When MgPbSSe [Cm] is calculated with DFT-PBE, the lattice constant a is 6.990 Å, the lattice constant b is 4.035 Å, the lattice constant c is 7.156 Å, the density is 5.961 g/cm³, the mean distance to the nearest neighbour is 2.796 Å and the mean distance from Pb to its 6 nearest neighbours is 3.033 Å.
When 2H delafossite CuGaO2 is calculated with DFT-PBEsol, the lattice constant a is 2.971 Å and the lattice constant c is 11.41 Å.
We ran DFT (r2SCAN) on a S-on-N substitution (next to 4 Si) in ordered Ge0.5Si2.5N4 [R-3m, #166] (1 in 16) and found that its lattice constant a is 5.604 Å, its lattice constant c is 13.87 Å, its mean distance from the doped site to its 4 nearest neighbours is 2.173 Å and its change in volume per atom is 5.289 %.
We ran DFT-PBEsol on CuO [P4_2/mmc, #131] and found that its lattice constant a is 2.898 Å, its lattice constant c is 5.101 Å, its density is 6.167 g/cm³, its mean distance to the nearest neighbour is 1.930 Å and its shortest distance between two atoms is 1.930 Å. As measured, CuO (monoclinic, C2/c) has a density of 6.4 g/cm³ (298 K).
We ran PBE+D3(BJ) on Sb2Se3 [Pnma] and found that its lattice constant a is 11.66 Å, its lattice constant b is 3.985 Å, its lattice constant c is 11.31 Å, its density is 6.073 g/cm³, its mean distance to the nearest neighbour is 2.686 Å and its mean spacing of the layers is 5.830 Å. In the lab, it shows a = 11.775, b = 3.975, c = 11.626 Å (orthorhombic, 300 K, Pnma setting, powder XRD, on the paper's own axes) and a density of 5.81 g/cm³ (300 K).
When ordered Sn0.25Si0.75O2 [Pmmm, #47] is calculated with DFT-PBE, the lattice constant a is 2.828 Å, the lattice constant b is 6.215 Å, the lattice constant c is 6.275 Å, the density is 4.983 g/cm³, the mean distance to the nearest neighbour is 1.815 Å and the mean distance from Sn to its 6 nearest neighbours is 1.997 Å.
We ran DFT-PBEsol on a Pt-on-Ni substitution in Cs2NiO2 [I4/mmm, #139] (1 in 5) and found that its lattice constant a is 4.363 Å, its lattice constant c is 13.47 Å, its mean distance from the doped site to its 2 nearest neighbours is 1.841 Å and its change in volume per atom is 1.084 %.
We ran DFT-PBEsol on ordered Sn0.5Ge0.5 [Pmma, #51] and found that its lattice constant a is 4.304 Å, its lattice constant b is 4.321 Å and its lattice constant c is 6.145 Å.
We ran DFT-PBE on CoNiGeSi [Pmm2, #25] and found that its lattice constant a is 3.077 Å, its lattice constant b is 3.308 Å, its lattice constant c is 4.816 Å, its density is 7.397 g/cm³, its mean distance to the nearest neighbour is 2.367 Å and its shortest distance between two atoms is 2.349 Å.
When Ge3N4 [P31c, #159] is calculated with DFT (r2SCAN), the lattice constant a is 8.223 Å and the lattice constant c is 5.946 Å. As measured, Ge3N4 (P31c) has a = 8.202, c = 5.941 Å (powder).
We ran PBE+D3(BJ) on a P-on-S substitution (next to 3 Ti) in TiSnS4 [P-3m1, #164] (under -0.8% of biaxial strain in the (0001) plane, 1 in 16) and found that its lattice constant a is 3.503 Å, its lattice constant c is 11.15 Å, its mean distance from the doped site to its 3 nearest neighbours is 2.462 Å and its change in volume per atom is -2.314 %.
When GeSi5 [Imm2, #44] is calculated with DFT (r2SCAN), the lattice constant a is 3.872 Å, the lattice constant b is 11.61 Å, the lattice constant c is 5.472 Å, the density is 2.876 g/cm³, the mean distance to the nearest neighbour is 2.360 Å and the shortest distance between two atoms other than H is 2.353 Å.
When SnZnSe2 [R3m, #160] is calculated with PBE+D3(BJ), the lattice constant a is 3.977 Å, the lattice constant c is 23.41 Å, the density is 5.313 g/cm³, the mean distance to the nearest neighbour is 2.561 Å and the mean spacing of the layers is 7.804 Å.
When an Al-on-Pb substitution in α-PbO (1 in 16) is calculated with rev-vdW-DF2, the lattice constant a is 4.006 Å, the lattice constant c is 4.982 Å, the mean distance from the doped site to its 4 nearest neighbours is 1.843 Å and the change in volume per atom is -2.427 %.
When LaYO3 [P-3m1, #164] is calculated with DFT (LDA), the lattice constant a is 3.752 Å, the lattice constant c is 11.67 Å, the density is 6.442 g/cm³, the mean distance to the nearest neighbour is 2.313 Å and the shortest distance between two atoms is 2.219 Å.
When a Cl-on-Te substitution (site 1 of 3) in WMoSeTe3 [P3m1, #156] (1 in 12) is calculated with rev-vdW-DF2, the lattice constant a is 3.452 Å, the lattice constant c is 13.85 Å, the mean distance from the doped site to its 3 nearest neighbours is 2.499 Å and the change in volume per atom is -1.109 %.